First-principles data

Crystal  Symmetry  measured  Method  Volume after relaxation with a machine-learning interatomic potential instead of DFT [Å³/atom]  MLFF formation energy E_form of the MLFF-optimised structure without DFT re-optimisation [eV/atom]  MLP-predicted formation energy with respect to competing phases for a structure relaxed by the MLP only, without DFT [meV atom⁻¹]
BeCuK2AsTe  Pmmn, no. 59  -  a learned potential, on a structure that the potential relaxed and DFT didn't  25.29  -0.566  107
ordered K0.5Li0.5C  P4/mmm, no. 123  -  a learned potential, on a structure that the potential relaxed and DFT didn't  23.74  0.092  170
VNbCr2LiO8  Cc, no. 9  -  a learned potential, on a structure that the potential relaxed and DFT didn't  11.12  -2.430  114
RhFeO3  P63/mmc, no. 194  -  a learned potential, on a structure that the potential relaxed and DFT didn't  10.56  -1.282  32
ZrBaN2  R-3m, no. 166  -  a learned potential, on a structure that the potential relaxed and DFT didn't  15.65  -1.292  151
Ni2Sr4O7  Cmce, no. 64  -  a learned potential, on a structure that the potential relaxed and DFT didn't  13.56  -2.355  34
LaPtH  P63/mmc  -  a learned potential, on a structure that the potential relaxed and DFT didn't  18.29  -0.603  286
NiTa4H5  Cccm, no. 66  -  a learned potential, on a structure that the potential relaxed and DFT didn't  9.28  -0.117  74
Mo16Ti4Li3S32  P-43m, no. 215  -  a learned potential, on a structure that the potential relaxed and DFT didn't  17.69  -0.933  128
BeV2Ti3  P-3m1, no. 164  -  a learned potential, on a structure that the potential relaxed and DFT didn't  14.77  0.108  161
Zn3As2  Pmma, no. 51  Zn3As2 (Pn-3m): volume 19.61 Å³/atom (diffraction); Zn3As2 (phase not stated): formation enthalpy -133.89 kJ/mol (single crystal, 298.15 K)  a learned potential, on a structure that the potential relaxed and DFT didn't  20.39  -0.158  62
CoS2  P-3m1, no. 164  CoS2 (Pa-3): volume 14.16 Å³/atom (295 K, diffraction); CoS2 (cattierite, Pa-3): formation enthalpy -150.9 kJ/mol (298 K)  a learned potential, on a structure that the potential relaxed and DFT didn't  14.78  -0.351  161
PdMgAs  P4/nmm, no. 129  -  a learned potential, on a structure that the potential relaxed and DFT didn't  17.32  -0.609  59
TaFeB  P-62m  -  a learned potential, on a structure that the potential relaxed and DFT didn't  10.86  -0.572  7
HgAgAs  Pnma, no. 62  -  a learned potential, on a structure that the potential relaxed and DFT didn't  21.46  0.149  173
Au6AlSi  P1  -  a learned potential, on a structure that the potential relaxed and DFT didn't  16.97  -0.010  117
VCu2P2O9  I4cm, no. 108  -  a learned potential, on a structure that the potential relaxed and DFT didn't  12.37  -2.052  29
In2PdSe4  Cmc21, no. 36  -  a learned potential, on a structure that the potential relaxed and DFT didn't  28.61  -0.424  171
NbPd3Te3  Cmcm, no. 63  -  a learned potential, on a structure that the potential relaxed and DFT didn't  20.46  -0.281  194
Cd2CuO3  P21/c, no. 14  -  a learned potential, on a structure that the potential relaxed and DFT didn't  11.65  -1.043  83
Pd6NiSe4  P21212, no. 18  -  a learned potential, on a structure that the potential relaxed and DFT didn't  16.54  -0.282  35
BeB11CAs3  P1, no. 1  -  a learned potential, on a structure that the potential relaxed and DFT didn't  10.04  -0.022  188
Ca4Nb4O13  F-43m  -  a learned potential, on a structure that the potential relaxed and DFT didn't  13.39  -3.022  155
Sn2Pd2S15  P1, no. 1  -  a learned potential, on a structure that the potential relaxed and DFT didn't  23.41  -0.217  52
Co2CaGe  P63/mmc, no. 194  -  a learned potential, on a structure that the potential relaxed and DFT didn't  18.35  -0.221  142
LaCoC  P4/mmm  -  a learned potential, on a structure that the potential relaxed and DFT didn't  17.51  -0.152  88
CoCaC  P42/mmc, no. 131  -  a learned potential, on a structure that the potential relaxed and DFT didn't  15.87  0.147  279
Nb2TiO4  Pbcn, no. 60  -  a learned potential, on a structure that the potential relaxed and DFT didn't  11.23  -2.528  168
Mn3F8  P21212, no. 18  -  a learned potential, on a structure that the potential relaxed and DFT didn't  13.00  -2.765  20
AlSrH2BO5  P212121, no. 19  -  a learned potential, on a structure that the potential relaxed and DFT didn't  9.00  -2.555  98
Sc3B4C  Pmm2, no. 25  -  a learned potential, on a structure that the potential relaxed and DFT didn't  10.86  -0.738  83
NbLuO3  Ibca, no. 73  -  a learned potential, on a structure that the potential relaxed and DFT didn't  13.06  -2.990  330